Within vdW-DF2, cubic V$_2$MoRh in Fm$\bar{3}$m, cubic is found to have a D(E) averaged from about 0.2 eV below to about 0.2 eV above E$_F$ of 1.615 states/eV per atom.
Within DFT (r2SCAN), tetragonal ZrTiRu in I4mm, tetragonal is found to have a D(E) averaged from about 0.2 eV below to about 0.2 eV above E$_F$ of 0.897 states/eV per atom, a ⟨v$_F$⟩ of 3.098 10⁵ m/s, an orientationally averaged unscreened plasma frequency of 4.168 eV, a ħω_p,ab of 4.687 eV, an unscreened plasma frequency along c of 2.859 eV and a ρ × λ (directional average) of 10.15 10⁻¹⁶ Ω m².
Within DFT-LDA, tetragonal Hf$_2$MnAu in P4/mmm, tetragonal is found to have a D(E) averaged from about 0.2 eV below to about 0.2 eV above E$_F$ of 0.769 states/eV per atom and a ⟨v$_F$⟩ of 3.806 10⁵ m/s.
Within AM05, orthorhombic La$_2$Ga$_3$Ge in Pmm2, orthorhombic is found to have a D(E) averaged from about 0.2 eV below to about 0.2 eV above E$_F$ of 0.352 states/eV per atom.
tetragonal RuRhAl$_2$ in P4/mmm, tetragonal was studied in DFT (r2SCAN), where its D(E) averaged from about 0.2 eV below to about 0.2 eV above E$_F$ equals 0.360 states/eV per atom, its ⟨v$_F$⟩ equals 6.465 10⁵ m/s, its polycrystalline shear modulus in the Voigt-Reuss-Hill approximation equals 127.9 GPa, its E$_{VRH}$ equals 321.6 GPa, its C11 equals 389.9 GPa and its C12 equals 135.2 GPa.
ZrNiCuSi2 in I-4m2 was studied in DFT (r2SCAN), where its D(E) averaged from about 0.2 eV below to about 0.2 eV above E$_F$ equals 0.263 states/eV per atom.
Within optB86b-vdW, tetragonal HfPdCu in P4/nmm, tetragonal is found to have a D(E) averaged from about 0.2 eV below to about 0.2 eV above E$_F$ of 0.320 states/eV per atom.
Within PBEsol+SOC, tetragonal CoNi$_3$ in I4/mmm, tetragonal is found to have a D(E) averaged from about 0.2 eV below to about 0.2 eV above E$_F$ of 1.308 states/eV per atom, a highest spin moment of any atom of 1.708 μB and a maximum absolute local orbital moment of 0.081 μB. As measured, CoNi3 (alloy, Fm-3m) has an ordered moment of 1.9 μB (for Co, neutron diffuse scattering).
Pb2GeSi2 in R-3m (on the lattice of Sn2GeSi2) was studied in TM (remark: doubtful: a control may not isolate what it is meant to, or may not be quite as described), where its D(E) averaged from about 0.2 eV below to about 0.2 eV above E$_F$ equals 0.263 states/eV per atom.
Within TM, cubic Ta$_3$Cu in Pm$\bar{3}$n, cubic (at the lattice parameters of Ta$_3$Au) is found to have a D(E) averaged from about 0.2 eV below to about 0.2 eV above E$_F$ of 1.496 states/eV per atom.
orthorhombic YRu$_2$RhB$_2$ in Cmmm, orthorhombic was studied in DFT-LDA, where its D(E) averaged from about 0.2 eV below to about 0.2 eV above E$_F$ equals 0.552 states/eV per atom.
Within DFT (PBEsol), orthorhombic Ti$_2$VCN$_2$ in Imm2, orthorhombic is found to have a D(E) averaged from about 0.2 eV below to about 0.2 eV above E$_F$ of 0.458 states/eV per atom, a polycrystalline shear modulus in the Voigt-Reuss-Hill approximation of 203.7 GPa, an E$_{VRH}$ of 498.6 GPa, an orientationally averaged unscreened plasma frequency of 5.581 eV, a ρ × λ (directional average) of 7.997 10⁻¹⁶ Ω m² and a ν (Hill average) of 0.224.
tetragonal Al$_2$ScSn in P4/mmm, tetragonal (at the lattice parameters of Mg$_2$ScSn) was studied in WC+SOC, where its D(E) averaged from about 0.2 eV below to about 0.2 eV above E$_F$ equals 0.544 states/eV per atom.
Within HSE12, orthorhombic V$_3$Rh$_5$ in Amm2, orthorhombic (remark: doubtful: the average over energy may be far from the value at the Fermi level itself, and can even change the other way) is found to have a D(E) averaged from about 0.2 eV below to about 0.2 eV above E$_F$ of 0.521 states/eV per atom.
Within HISS, WCoPt in Imm2 is found to have a D(E) averaged from about 0.2 eV below to about 0.2 eV above E$_F$ of 0.415 states/eV per atom and a ⟨v$_F$⟩ of 7.103 10⁵ m/s.
SrZn2P in I-4m2 was studied in hybrid DFT (HSE06), where its D(E) averaged from about 0.2 eV below to about 0.2 eV above E$_F$ equals 0.274 states/eV per atom and its ⟨v$_F$⟩ equals 6.764 10⁵ m/s.